Computed values

Task: estimate the DFT (PBEsol) result for ordered Cd0.2Zn0.8O (space group #160).
Answer: mean atomic volume 12.5 Å3/atom

Q: What does PET-OMat-S (machine-learned potential) give for LiNaRbAs (space group #160)?
A: The mean atomic volume is 31.2 Å3/atom.

Task: estimate the r2SCAN meta-GGA result for Ga3AlPAsSb2 (space group #6).
Answer: mean atomic volume 25.1 Å3/atom

Task: estimate the DFT (PBEsol) result for Ti2CN (space group #156).
Answer: mean atomic volume 9.6 Å3/atom

Task: estimate the HSE06 hybrid DFT result for Hf2GeSiO8 (space group #35).
Answer: mean atomic volume 10.4 Å3/atom

Q: What does PET-MAD-S 1.6+D3(BJ) (machine-learned potential) give for ZrTeSe2S2 (space group P-1)?
A: The mean atomic volume is 25.3 Å3/atom.

Task: estimate the DFT (PBEsol) result for ordered MnIn0.5Al0.5 (space group #123).
Answer: mean atomic volume 14.4 Å3/atom

Task: estimate the MACE-MPA-0 (machine-learned potential) result for ScGaAl2N4 (space group P3m1).
Answer: mean atomic volume 11.9 Å3/atom

Q: What does r²SCAN+rVV10 give for Al3CuNi2Y3 (space group #189)?
A: The mean atomic volume is 18.2 Å3/atom.

Task: estimate the r2SCAN meta-GGA result for Y2BiO2 (space group I4/mmm) (+1.2% biaxial strain in the (100) plane).
Answer: mean atomic volume 20.4 Å3/atom

Q: What does HSE06 hybrid DFT give for Pt2PdAs2 (space group #166)?
A: The mean atomic volume is 17.2 Å3/atom.

In the lab, unstrained MoP (P-6m2) shows a volume of 14.35 Å³/atom (diffraction).
Q: What does HSE06 hybrid DFT give for WC-type molybdenum monophosphide (+3% biaxial strain parallel to (11-20))?
A: The mean atomic volume is 14.6 Å3/atom.